Computed values

At the WC level, HfMoSe5 in I4mm (at 1 GPa) shows an average DOS within approximately ±0.2 eV of the Fermi level of 0.607 states/eV per atom.

At the PBE level, Ge2ZrHfO6 in P4/mmm shows a theoretical E_gap of 1.4 eV.

At the PET-MAD-S 1.6 (machine-learned potential) level, Ga2ScYN4 in R3m shows a lowest q = 0 optical phonon frequency ν_opt (minus sign if imaginary) of -117.2 cm⁻¹.

According to PBEsol, LaCuOTe (lanthanum copper oxytelluride) in P4/nmm has a mass density of 7.325 g/cm³, an average distance from each atom to its closest neighbor of 2.501 angstrom, a lattice constant a of 4.135 angstrom, a c of 9.177 angstrom and an avg. NN distance at the Te site (4 neighbors) of 2.623 angstrom. When it is measured, a = 4.181, c = 9.344 Å.

At the HSEsol level, Zn2MgS3 in Cm (Imm2 order) shows a theoretical E_gap of 3.8 eV.

According to MACE-MPA-0 (machine-learned potential), Sn2CoMnO6 in R3 has a mean atomic volume of 12 Å³/atom.

According to LDA, CdI2-type magnesium iodide in P-3m1 (+2.4% biaxial strain in the (0001) plane) has a hole effective mass (harmonic mean over directions) of 0.573 mₑ.

At the PET-MAD-S 1.6 (machine-learned potential) level, HgZnMgTe3 in Imm2 shows a mean atomic volume of 32 Å³/atom.

At the PET-OMAD-S (machine-learned potential) level, ZnO (zinc oxide) (at 20 GPa) shows a mean atomic volume of 11 Å³/atom. In the lab, ZnO (P63mc) at ambient pressure shows a volume of 11.80 Å³/atom (diffraction).

According to HSE06@PBE, an atomically thin sheet of Pb2SSe (+2% uniaxial strain in its plane, at right angles to a shortest lattice vector) (remark: doubtful) has an ionization potential (IP) of 4.7 eV.

According to rigid-ion Morse (force field), TiSiO4 (titanium orthosilicate) in F-43m has a Voigt–Reuss–Hill shear modulus of 34.41 GPa, a Hill Young's modulus E_H of 93.37 GPa and a maximum phonon frequency at Γ (simulation cell) of 1057 cm⁻¹.

At the PBEsol level, ZrAl2CaO6 in P4/mmm shows a mass density of 4.797 g/cm³, an average distance from each atom to its closest neighbor of 1.968 angstrom, a lattice constant a of 3.641 angstrom, a c of 7.343 angstrom and an avg. NN distance at the Ca site (12 neighbors) of 2.685 angstrom.

According to PBE, TiWO4 in Cmmm (-3% biaxial strain in the (100) plane) has a maximum distance from O to its first-shell neighbors of 1.996 angstrom and an ε_⊥ (normal to the (100) plane) of 1.159 %.

According to PBEsol, PdMoSi in F-43m has an enthalpy of formation of 0.3 eV/atom.

At the PBEsol level, GaInSb2 in Pmn2_1 shows a mean atomic volume of 32 Å³/atom.

According to MACE-MPA-0 (machine-learned potential), In3GaP2As2 in Cm (+1% uniaxial strain along [010]) has a mean atomic volume of 27 Å³/atom.